DFT results

Within DFT-r2SCAN, the Lu_Ti defect in LT-TiPtGe (1 out of 8) is found to have a lattice constant a of 5.996 Å, an average nearest-neighbor distance at the 4-coordinate dopant site of 2.698 Å and a change in cell volume per atom of 2.362 %.

Fe substituting for Ni in ZrIr2Ni [P4/mmm] (1 in 8) was studied in DFT-r2SCAN (remark: doubtful), where its lattice constant a equals 3.945 Å, its unit cell dimension c equals 3.801 Å, its average nearest-neighbor distance at the 12-coordinate dopant site equals 2.766 Å and its change in cell volume per atom equals 0.526 %.

The Ge_Ga defect in Ba2InGaO5 [Ima2] (1 out of 4) was studied in DFT-PBEsol, where its lattice constant a equals 15.74 Å, its unit cell dimension b equals 6.136 Å, its unit cell dimension c equals 5.912 Å, its average nearest-neighbor distance at the 4-coordinate dopant site equals 1.785 Å and its change in cell volume per atom equals 2.190 %.

CrIr5 [P4/mmm] was studied in DFT-r2SCAN, where its lattice constant a equals 2.700 Å, its unit cell dimension c equals 11.33 Å, its ρ equals 20.37 g/cm^3, its mean NN distance equals 2.647 Å and its shortest interatomic distance d_min equals 2.595 Å.

Within DFT-PBEsol, Cr5B6 [Cmmm] is found to have a lattice constant a of 2.912 Å, a unit cell dimension b of 20.70 Å and a unit cell dimension c of 2.884 Å.

Substitutional vanadium on the tantalum site in double perovskite strontium aluminum tantalate [Fm-3m] (1 out of 4) was studied in DFT-r2SCAN, where its lattice constant a equals 7.749 Å, its average nearest-neighbor distance at the 6-coordinate dopant site equals 1.899 Å and its change in cell volume per atom equals -1.724 %.

Within DFT-r2SCAN, rhombohedral bismuth [R-3m] is found to have a lattice constant a of 4.530 Å, a unit cell dimension c of 12.43 Å, a ρ of 9.422 g/cm^3, a mean NN distance of 3.071 Å and a mean separation ⟨d⟩ between bismuth and its 6 closest neighbors of 3.357 Å. In experiments on Bi (R-3m), a = 4.535, c = 11.814 Å (A7, hexagonal axes) and the density is 9.78 g/cm³ (printed as specific gravity).

Within DFT-r2SCAN, the Zn_Ga defect (site 6 of 7) in Ga7As5Sb2 [R3m] (doped with 14.3% zinc) is found to have a lattice constant a of 4.061 Å, a unit cell dimension c of 71.33 Å, an average nearest-neighbor distance at the 4-coordinate dopant site of 2.509 Å and a change in cell volume per atom of -0.856 %.

demicheleite-(Br) (bismuth sulfobromide) was studied in r2SCAN+D3(BJ), where its lattice constant a equals 8.233 Å, its unit cell dimension b equals 4.060 Å and its unit cell dimension c equals 9.855 Å. As measured, it has a = 8.02, b = 4.01, c = 9.7 Å (diffraction, on the paper's own axes).

The Sc_Bi defect (site 1 of 2) in SrBi2O4 [C2/m] (1 out of 8) was studied in r2SCAN+rVV10, where its lattice constant a equals 18.85 Å, its unit cell dimension b equals 4.294 Å, its unit cell dimension c equals 6.190 Å, its average nearest-neighbor distance at the 4-coordinate dopant site equals 2.029 Å and its change in cell volume per atom equals 0.266 %.

Within DFT-HSE06, Ba2Sc2O5 [C2/c] is found to have a lattice constant a of 9.398 Å, a unit cell dimension b of 8.297 Å and a unit cell dimension c of 8.170 Å.

Zr2MoO6 [C2/m] was studied in DFT-r2SCAN, where its lattice constant a equals 15.52 Å, its unit cell dimension b equals 3.326 Å, its unit cell dimension c equals 4.084 Å, its ρ equals 6.104 g/cm^3, its mean NN distance equals 2.074 Å and its conventional-cell β equals 104.9 degrees.

Within DFT-r2SCAN, the Ta_Nb defect (site 2 of 2) in aluminum niobate [P2] (doped with 16.7% tantalum) is found to have a lattice constant a of 5.921 Å, a unit cell dimension b of 5.327 Å, a unit cell dimension c of 9.630 Å, an average nearest-neighbor distance at the 4-coordinate dopant site of 1.845 Å and a change in cell volume per atom of -0.129 %.

Within DFT-r2SCAN, TiRuPtAl [P4mm] is found to have a lattice constant a of 3.141 Å, a unit cell dimension c of 5.855 Å, a ρ of 10.67 g/cm^3, a mean NN distance of 2.639 Å and a shortest interatomic distance d_min of 2.626 Å.

Within DFT-HSE06, monocalcium aluminate [P2_1/m] is found to have a lattice constant a of 5.553 Å, a unit cell dimension b of 3.766 Å, a unit cell dimension c of 7.057 Å and a conventional-cell β of 101.4 degrees. In experiments on CaAl2O4 (P21/m), a = 5.556, b = 3.763, c = 7.056 Å (on the paper's own axes).

Within DFT-HSE06, HInO2 [P2_13] is found to have a lattice constant a of 5.338 Å.

Within DFT-r2SCAN, the B_N defect in TaMoN [P4/nmm] (1 out of 8) is found to have a lattice constant a of 3.095 Å, a unit cell dimension c of 7.811 Å, an average nearest-neighbor distance at the 6-coordinate dopant site of 2.204 Å and a change in cell volume per atom of 1.101 %.

scandium aluminate perovskite [Pnma] was studied in DFT-HSE06, where its lattice constant a equals 5.212 Å, its unit cell dimension b equals 7.209 Å, its unit cell dimension c equals 4.923 Å, its ρ equals 4.306 g/cm^3, its mean NN distance equals 1.923 Å and its shortest interatomic distance d_min equals 1.880 Å. Measurements on it find a = 5.232, b = 7.204, c = 4.937 Å (diffraction, on the paper's own axes) and a density of 4.28 g/cm³ (perovskite).

Within DFT-r2SCAN, the Sb_Te defect (site 1 of 2) in Zn4STe3 [Amm2] (1 out of 12) is found to have a lattice constant a of 4.163 Å, a unit cell dimension b of 8.431 Å, a unit cell dimension c of 11.91 Å, an average nearest-neighbor distance at the 4-coordinate dopant site of 2.584 Å and a change in cell volume per atom of -0.269 %.

A (110)-oriented film of Ce4N2Se3 (slab thickness of about 8 Å) was studied in DFT-PBEsol, where its lattice constant a equals 6.305 Å, its unit cell dimension b equals 8.082 Å, its mean NN distance equals 2.435 Å and its out-of-plane distance between the outermost atoms equals 7.589 Å.

HfCoAl [P31m] was studied in DFT-r2SCAN, where its lattice constant a equals 6.883 Å and its unit cell dimension c equals 3.324 Å.

C substituting for O (site 1 of 2) in MgTa2O6 [P42/mnm] (1 in 24) was studied in DFT-HSE06, where its lattice constant a equals 4.748 Å, its unit cell dimension c equals 9.193 Å, its average nearest-neighbor distance at the 3-coordinate dopant site equals 2.140 Å and its change in cell volume per atom equals 1.137 %.

The Ti_Pu defect in C15 PuPt2 (1 out of 8) was studied in DFT-PBEsol, where its lattice constant a equals 7.565 Å, its average nearest-neighbor distance at the 16-coordinate dopant site equals 3.144 Å and its change in cell volume per atom equals -1.397 %.

Within DFT-HSE06, the Sb_Bi defect in MgBi2O6 [P4_2/mnm] (doped with 25% antimony) is found to have a lattice constant a of 4.786 Å, a unit cell dimension c of 9.578 Å, an average nearest-neighbor distance at the 6-coordinate dopant site of 1.990 Å and a change in cell volume per atom of -2.889 %.

Zr2BiO2 [I4/mmm] was studied in DFT-r2SCAN, where its lattice constant a equals 3.763 Å and its unit cell dimension c equals 11.51 Å.

The Ag_Ni defect in Zr2Ti3Ni2 [C2/m] (1 out of 8) was studied in DFT-r2SCAN, where its lattice constant a equals 10.25 Å, its unit cell dimension b equals 4.014 Å, its unit cell dimension c equals 6.664 Å, its average nearest-neighbor distance at the 10-coordinate dopant site equals 2.811 Å and its change in cell volume per atom equals 1.560 %.

The Ni_Co defect in HfFeCo4 [F-43m] (1 out of 16) was studied in DFT-r2SCAN, where its lattice constant a equals 6.707 Å, its average nearest-neighbor distance at the 6-coordinate dopant site equals 2.395 Å and its change in cell volume per atom equals -0.019 %.

Within DFT-r2SCAN, TaSiC2 [R3m] is found to have a lattice constant a of 3.203 Å and a unit cell dimension c of 16.59 Å.

Within DFT-r2SCAN, CaIn2Bi [P4/mmm] is found to have a lattice constant a of 4.666 Å and a unit cell dimension c of 5.136 Å.

Cd substituting for Zn in Na2ZnGe2Se6 [Fmmm] (1 in 4) was studied in DFT-r2SCAN, where its lattice constant a equals 11.13 Å, its unit cell dimension b equals 11.13 Å, its unit cell dimension c equals 19.05 Å, its average nearest-neighbor distance at the 4-coordinate dopant site equals 2.657 Å and its change in cell volume per atom equals 1.240 %.

Within DFT-r2SCAN, AuSn2Bi [R-3m] is found to have a lattice constant a of 4.291 Å, a unit cell dimension c of 20.18 Å, a ρ of 9.958 g/cm^3, a mean NN distance of 2.924 Å and a shortest interatomic distance d_min of 2.844 Å.

The Ga_Sn defect (site 1 of 2) in Sn6AsTe3S2 [C2/m] (1 out of 18) was studied in DFT-PBEsol, where its lattice constant a equals 7.312 Å, its unit cell dimension b equals 12.70 Å, its unit cell dimension c equals 7.300 Å, its average nearest-neighbor distance at the 6-coordinate dopant site equals 2.917 Å and its change in cell volume per atom equals -1.171 %.